Computed values

Calculations on hexagonal Pt<sub>4</sub>GeV (space group P-6m2) with r2SCAN meta-GGA yield a net magnetization of 0.3 μ_B/atom.
With B3LYP, we obtain for tetragonal SrMnBi<sub>2</sub> (space group I-4m2) (+2.25% [110] uniaxial strain, lateral dimensions fixed) a net magnetization of 0.0 μ_B/atom.
Calculations on trigonal VMoS<sub>3</sub>Se (space group P3m1) with DFT-LDA yield a net magnetization of 0.0 μ_B/atom.
With HSE06 hybrid DFT, we obtain for a sheet of CrOI (remark: not the ground state) a net magnetization of 1.0 μ_B/atom.
With WC, we obtain for cubic Cd<sub>2</sub>Re<sub>2</sub>O<sub>7</sub> (space group Fd-3m) a net magnetization of 0.1 μ_B/atom.
Calculations on tetragonal NiAs<sub>2</sub>O<sub>4</sub> (space group P4<sub>2</sub>/mbc) with DFT (PBEsol) yield a net magnetization of 0.3 μ_B/atom.
With DFT (PBEsol), we obtain for rhombohedral LiLa<sub>2</sub>FeO<sub>6</sub> (space group R-3) ((0001) biaxial strain, ε = +1.2%) a net magnetization of 0.3 μ_B/atom.
Calculations on monoclinic Rb<sub>3</sub>FeSi<sub>2</sub>O<sub>7</sub> (space group C2/c) with r2SCAN meta-GGA yield a net magnetization of 0.0 μ_B/atom.
Calculations on orthorhombic MnCu<sub>3</sub> (space group Cmmm) with DFT (PBE) (remark: not the ground state) yield a net magnetization of 0.9 μ_B/atom.
With optB88-vdW, we obtain for cubic SrCoO<sub>3</sub> ((001) biaxial strain, ε = -0.8%) a net magnetization of 0.5 μ_B/atom. As measured, unstrained SrCoO3 (cubic perovskite, Pm-3m) has a saturation moment per atom of 0.5 μB.
Calculations on monoclinic MgCuGe<sub>2</sub>O<sub>4</sub> (space group Pm) with DFT (PBE) (remark: doubtful) yield a net magnetization of 0.1 μ_B/atom.
With DFT (PBEsol), we obtain for KV2O5 (space group Pmmn) (remark: doubtful: a reported test of magnetic order or of stability may not show what is said of it) a net magnetization of 0.1 μ_B/atom.
Calculations on spinel LiCr<sub>2</sub>O<sub>4</sub> with DFT-LDA yield a net magnetization of 0.7 μ_B/atom.
With PBE+U, we obtain for trigonal CuCdMnF<sub>6</sub> (space group P-31c) a net magnetization of 0.4 μ_B/atom.
Calculations on tetragonal Nb<sub>2</sub>VO<sub>6</sub> (space group P4<sub>2</sub>/mnm) with r2SCAN meta-GGA yield a net magnetization of 0.0 μ_B/atom.
With r2SCAN meta-GGA, we obtain for ScMn2F8 (space group I-42m) a net magnetization of 0.8 μ_B/atom.
Calculations on MnTiO<sub>3</sub>-II ((0001)-plane biaxial strain: +3%, cell clamped out of plane) with mBJ yield a net magnetization of 0.0 μ_B/atom.
With DFT (PBEsol), we obtain for tetragonal WIrCoAl (space group P4mm) (keeping the TiIrCoAl lattice) a net magnetization of 0.4 μ_B/atom.
Calculations on cubic MnPd<sub>2</sub>Ge (space group Fm-3m) (keeping the MnCo<sub>2</sub>Ge lattice) with DFT (PBE) yield a net magnetization of 0.9 μ_B/atom. Experiment gives unstrained MnPd2Ge (L2_1, Fm-3m) a saturation moment per atom of 0.8 μB (additional phase present).
With DFT (PBE), we obtain for orthorhombic La<sub>2</sub>Co<sub>3</sub> (space group Cmce) ((001) biaxial strain, ε = +2%) a net magnetization of 0.4 μ_B/atom.
With DFT (PBE), we obtain for Eu2SeTe (space group R-3m) (-0.8% biaxial strain in the (0001) plane) a net magnetization of 3.5 μ_B/atom.
With DFT (PBEsol), we obtain for Fe2CoNi (space group R-3m) a net magnetization of 1.7 μ_B/atom.
Calculations on orthorhombic Ta<sub>3</sub>Mn<sub>3</sub>Sb<sub>2</sub> (space group Pmm2) ((010) biaxial strain, ε = -2.4%) with DFT (PBE) yield a net magnetization of 0.7 μ_B/atom.
Calculations on Cs2SrCo2F8 (space group R-3m) with r2SCAN meta-GGA yield a net magnetization of 0.5 μ_B/atom.